First-principles data

MACE-MPA-0 (machine-learned potential) gives SnIn2Se (Amm2) a transverse elastic wave velocity in the polycrystal of 1.159 km/s and a Debye temperature derived from elastic moduli of 119.5 K. DFT (PBEsol) predicts that Pd3Pt4Mn (I4/mmm) has an average DOS within approximately ±0.2 eV of the Fermi level of 1.260 states/eV per atom, an electron spin polarization in an energy window around EF of 15.14 %, a largest on-site spin moment of 3.640 μ_B, a magnetocrystalline anisotropy energy (positive for an easy axis) of 0.265 meV/atom, a uniaxial magnetocrystalline anisotropy constant Ku (positive for easy axis) of 2.917 MJ/m³ and an orbital magnetic moment of the most magnetic element of 0.047 μ_B. HSE06+D3 predicts that MoSe2 (P-6m2) has a computed energy band gap of 1.85 eV. In experiments on MoSe2 (P-6m2), the optical gap is 1.57 eV (film, 1 layer, 300 K, micro-photoluminescence). DD-RSH-CAM gives CaBa3S4 (Pm-3m) a computed energy band gap of 3.81 eV. MACE-MPA-0 (machine-learned potential) gives Hf2Ti2Mn3Ir (Pmmm) (-0.8% biaxial strain in the (100) plane) a volume of 14.9 A^3/atom. DFT (r2SCAN) gives BaGeAs2O8 (C2/m) a volume of 14.0 A^3/atom. DFT (PBEsol) gives CuAl3P2Se2 (P-4m2) a directionally averaged hole effective mass (harmonic mean) of 0.511 m_e, a Hill-averaged shear modulus GH of 35.49 GPa, a Young's modulus (Voigt–Reuss–Hill average) of 92.61 GPa, a second-order elastic constant C11 of 136.6 GPa and a second-order elastic constant C12 of 38.16 GPa. WC predicts that TaScN2O (P4mm) has a computed energy band gap of 1.16 eV. HLE16 gives Al4GaPSb4 (R3m) a directionally averaged hole effective mass (harmonic mean) of 0.181 m_e. HSE06+D3 gives Ga3InSe4 (R3m) a computed energy band gap of 1.49 eV. HSE12s predicts that TiZrHf2N4 (Pmmm) has a volume of 11.1 A^3/atom. EAM (force field) gives CuCo2Ta3 (P4/mmm) (remark: doubtful: it relaxed to a cell whose proportions differ from the given one's by over 8%; without LO-TO splitting) a highest optical phonon frequency at Γ of 255 1/cm.